1. monoclinic InHf5N4 [C2/m]: GGA-PBEsol DOS within ~0.2 eV of EF 0.576 states/eV per atom
2. Sb2Te3 [R-3m], +1.5% biaxial strain in the (10-10) plane: OFR2 DOS within ~0.2 eV of EF 0.282 states/eV per atom
3. rhombohedral RhCu3Al3 [R3m]: vdW-DF2 DOS within ~0.2 eV of EF 0.440 states/eV per atom
4. monoclinic Ti6C5S [C2/m]: CHGNet 0.3.0 (machine-learned potential) volume 11.1 Å³ per atom
5. Y3CoZn2 [P4/mmm], at 3 GPa: r²SCAN calculated energy band gap 0.00 eV
6. orthorhombic ZnPtO3 [Cmmm]: TPSS directionally averaged hole effective mass (harmonic mean) 1.379 m_e
7. cubic niobium(IV) sulfide [Pa-3]: GFN1-xTB (tight binding) Hill-averaged Poisson ratio 0.387, polycrystalline longitudinal sound velocity 4.463 km/s, polycrystalline transverse sound velocity 1.916 km/s, Debye temperature (elastic) 250.3 K [lab value: NbS2 (phase not stated): Debye temperature 265 K]
8. CoMn [P3m1], +2.4% biaxial strain in the (10-10) plane: r²SCAN-L magnetic moment per atom 0.85 Bohr magnetons per atom
9. tetragonal Cu9InSn2 [P4/mmm]: GGA-PBEsol calculated density 9.292 g/cm³, ⟨dNN⟩ 2.683 Å, unit-cell parameter a 3.799 Å, unit cell dimension c 11.45 Å, Cu-site bond length averaged over the 12 nearest neighbours 2.690 Å
10. orthorhombic Cu3MnSe2S2 [Cmm2]: PET-OMat-S (machine-learned potential) volume 21.2 Å³ per atom
11. tetragonal Nb3P2 [P4/mbm]: r²SCAN calculated density 7.322 g/cm³, ⟨dNN⟩ 2.574 Å, unit-cell parameter a 6.725 Å, unit cell dimension c 3.416 Å, average distance from the P site to the atoms in its nearest-neighbour shell 2.573 Å
12. beta-elemental tin [I41/amd], uniaxial [001] strain of +1.2%: GGA-PBEsol DOS within ~0.2 eV of EF 0.469 states/eV per atom, mean Fermi speed 12.66 10⁵ m/s, strain energy 0.612 meV atom⁻¹, σ (uniaxial, tension positive) 0.826 GPa
13. Mo2Co [I4/mcm], -2.25% uniaxial strain along [110], other dimensions held: SevenNet-0 (machine-learned potential) strain energy 7.265 meV atom⁻¹, σ (uniaxial, tension positive) -7.704 GPa
14. tetragonal La3Mg4Y [P4/mmm], at the lattice parameters of Sr3Mg4Y: SevenNet-l3i5 (machine-learned potential) GH 7.33 GPa, Young's modulus (Voigt–Reuss–Hill average) 20.02 GPa, elastic constant C11 28.29 GPa, elastic constant C12 22.80 GPa, elastic constant C13 22.98 GPa, elastic constant C33 28.88 GPa
15. monoclinic MgSb4 [P21/c]: GGA-PBEsol calculated density 5.500 g/cm³, ⟨dNN⟩ 2.842 Å, unit-cell parameter a 5.819 Å, unit-cell parameter b 6.085 Å, unit cell dimension c 8.830 Å, conventional-cell β 99.08 deg
16. monoclinic KHgTe [C2/m]: GGA-PBEsol heat of formation -0.60 eV/atom
17. C7H5BrS2 [P21]: HSE06+D3(BJ) (remark: doubtful) electron effective mass m* 3.31 m_e
18. rhombohedral TiMoSi6C8 [R3m]: r²SCAN DOS within ~0.4 eV of EF 0.139 states/eV per atom
19. rhombohedral B13O2 [R-3m]: r²SCAN-L (remark: doubtful: the average over energy may be far from the value at the Fermi level itself, and can even change the other way) DOS within ~0.4 eV of EF 0.183 states/eV per atom
20. monoclinic PbCd3S4 [Pm], under biaxial strain of +1.5% in the (001) plane: TM (remark: doubtful: it relaxed to a cell whose proportions differ from the given one's by over 8%) electron effective mass m* 0.36 m_e
21. tetragonal Cs3Cu2I [P4/mmm]: MACE-MPA-0+D3(BJ) (machine-learned potential) lowest q = 0 optical phonon frequency ν_opt (minus sign if imaginary) 17.12 cm⁻¹
22. WMoS4 [P-6m2]: GFN1-xTB (tight binding) (remark: doubtful: it relaxed to a cell whose proportions differ from the given one's by over 8%) volume 17.3 Å³ per atom
23. orthorhombic LaFeSe3 [Pnma], antiferromagnetic order between adjacent (010) planes: GGA-PBEsol magnetic moment per atom 0.00 Bohr magnetons per atom
24. L12 VPd3, uniaxial [001] strain of +4.5%: r²SCAN volume 14.9 Å³ per atom [lab value: unstrained VPd3 (I4/mmm): volume 14.34 Å³/atom (diffraction)]